## LuCuSeS (No. 11), treated as non-magnetic
r²SCAN+D4 results
calculated least direct gap: 1.69 eV

## KLiF2 (No. 62)
DFT (r2SCAN) results
calculated least direct gap: 7.04 eV

## HgGaAsS (No. 160)
hybrid DFT (HSE06) results
calculated least direct gap: 0.82 eV

## CuBe2BS4 (No. 7)
hybrid DFT (HSE06) results
calculated least direct gap: 3.63 eV
density: 3.20 g/cm³
energy above competing phases: 26 meV/atom

## BaGaGeH (No. 156)
hybrid DFT (HSE06) results
calculated least direct gap: 0.95 eV

## Ga2Te3 (No. 9)
hybrid DFT (HSE06) results
calculated least direct gap: 1.58 eV

## baddeleyite (ZrO2)
hybrid DFT (HSE06) results
calculated least direct gap: 5.26 eV
measured: smallest direct gap = 5.3 eV (monoclinic, electron energy loss spectroscopy)

## BiTaOF6 (No. 4)
hybrid DFT (HSE06) results
calculated least direct gap: 6.21 eV
calculated band gap with spin-orbit coupling: 5.11 eV

## Li2PbO2 (No. 43)
hybrid DFT (HSE06) results
calculated least direct gap: 3.65 eV
density: 6.30 g/cm³
energy above competing phases: 154 meV/atom

## Ca2Ti3O8 (No. 12)
hybrid DFT (HSE06) results
calculated least direct gap: 4.63 eV

## GaRhO3 (No. 161)
DFT (r2SCAN) results
calculated least direct gap: 1.83 eV

## RbGaSi2Te6 (No. 1)
hybrid DFT (HSE06) results
calculated least direct gap: 2.33 eV

## RbIBr2 (No. 166)
hybrid DFT (HSE06) results
calculated least direct gap: 2.96 eV

## CsMnP (No. 129)
hybrid DFT (HSE06) results
calculated least direct gap: 1.53 eV

## KPdTlAs2 (No. 63)
hybrid DFT (HSE06) results
calculated least direct gap: 0.82 eV
calculated band gap with spin-orbit coupling: 0.33 eV

## Cs2AuF (No. 11)
r²SCAN+rVV10 results
calculated least direct gap: 2.80 eV